α-NaS, (10-10) surface, 17.7 Å thick by DFT (PBE) -> VBM depth below vacuum 3.77 eV
triclinic Re<sub>3</sub>Te<sub>2</sub>Se<sub>2</sub>Br [P-1, #2], 2D sheet, number of layers: 1 by HSE06@PBE -> VBM depth below vacuum 6.08 eV
wurtzite CdSe, (11-20) surface, 8.6 Å thick by DFT (PBE) -> VBM depth below vacuum 5.82 eV [lab value: CdSe (P63mc): ionisation energy 6.62 eV (photoemission)]
trigonal Mg3SSeTe [P3m1], (11-20) surface plane, 6.4 Å thin film by DFT (r2SCAN) -> VBM depth below vacuum 5.86 eV
trigonal TlCsI2 [P-3m1], (10-10) surface plane, 13.5 Å thin film by HSE06@PBE -> VBM depth below vacuum 6.06 eV
trigonal In<sub>2</sub>CO [P3m1, #156], (11-20) surface, 3.7 Å thick by DFT (PBEsol) -> VBM depth below vacuum 5.15 eV
monoclinic HfWO<sub>4</sub> [P2<sub>1</sub>, #4], (100) surface, 9.8 Å thick by DFT (PBEsol) -> VBM depth below vacuum 4.59 eV
monoclinic SnSSe [C2/m, #12], 2D sheet, N = 2 layers by PBE0@PBE -> VBM depth below vacuum 7.05 eV
2H-AlN, (11-20) surface, 9.4 Å thick by PBE+D3 -> VBM depth below vacuum 5.83 eV [lab value: AlN (P63mc): ionisation energy 9.5 eV (air-exposed epitaxial film, unchanged after sputter and anneal, synchrotron ARUPS)]
CdZnSSe [Pmc21], (010) surface, 7.0 Å film by HSE06@PBE -> VBM depth below vacuum 6.41 eV
β-Y2Si2O7 [C2/m], (110) surface, 10.8 Å film by HSE06@PBE -> VBM depth below vacuum 7.63 eV
rhombohedral InAlS<sub>3</sub> [R3c, #161], (11-20) surface, 12.7 Å thick by DFT-LDA -> VBM depth below vacuum 6.44 eV
ε-In<sub>2</sub>S<sub>3</sub>, (0001) surface, 8.8 Å thick by HSE06+D3(BJ) -> VBM depth below vacuum 7.50 eV
rhombohedral BiSbSe<sub>2</sub>Te [R3m, #160], 2D sheet, number of layers: 1 by RPBE+D3 -> VBM depth below vacuum 5.56 eV
rhombohedral CdHgS<sub>2</sub> [R3m, #160], (11-20) surface, 6.3 Å thick by DFT (PBE) -> VBM depth below vacuum 5.76 eV
rhombohedral Ga<sub>2</sub>Te<sub>3</sub> [R-3m, #166], (11-20) surface, 4.1 Å thick by DFT (PBEsol) -> VBM depth below vacuum 5.41 eV